DFT results

Task: estimate the HSE06 result for Hg2PbTe4Zn in Pmm2.
Answer: calculated direct gap E_g,dir 1.285 eV and m_h* (harmonic average over directions) 0.632 mₑ

Task: estimate the evGW@r2SCAN result for AuBiTe2 in R-3m.
Answer: calculated direct gap E_g,dir 1.590 eV

Task: estimate the r2SCAN0 result for ScInCdSe3 in Cmcm (on the lattice of ScInZnSe3).
Answer: calculated direct gap E_g,dir 3.025 eV

Task: estimate the HSE06 result for Be4CdS4Se in R3m.
Answer: calculated direct gap E_g,dir 1.796 eV

Task: estimate the LDA result for AgBiOSe in P4/nmm (-1.5% biaxial strain in the (110) plane).
Answer: calculated direct gap E_g,dir 0.493 eV

Task: estimate the PBEsol0 result for α-tin(II) selenide in Pnma.
Answer: calculated direct gap E_g,dir 1.904 eV
Measurements on SnSe (Pnma) find a smallest direct gap of 1.05 eV (orthorhombic layered Pmcn, 300 K, polarised white-light reflection/transmission).

Task: estimate the HSE06 result for Ag3Na3Sb2 in R-3m (under uniaxial strain of +1% in the [0001] direction).
Answer: calculated direct gap E_g,dir 1.083 eV, energy difference ΔE with respect to the unstrained lattice 0.311 meV atom⁻¹ and uniaxial stress (+ tensile, − compressive) 0.374 GPa

Task: estimate the LDA result for Ba2CaS3 in P-3m1.
Answer: calculated direct gap E_g,dir 2.237 eV

Task: estimate the LDA result for Al4C2SSe in I-4 ([100]–[001] shear strain: +1.8%).
Answer: calculated direct gap E_g,dir 1.361 eV

Task: estimate the HSE06+D3(BJ) result for AgAuBr2Cl2 in P-1 (-4.5% biaxial strain in the (001) plane).
Answer: calculated direct gap E_g,dir 1.345 eV

Q: What does HSE06 give for ordered Sr0.5Ca0.5S in R-3m ((10-10)-plane biaxial strain: +3%)?
A: The calculated direct gap E_g,dir is 4.080 eV.

Task: estimate the v2-sregTM result for GePdZr in F-43m (lattice fixed to that of TiPdGe).
Answer: calculated direct gap E_g,dir 1.282 eV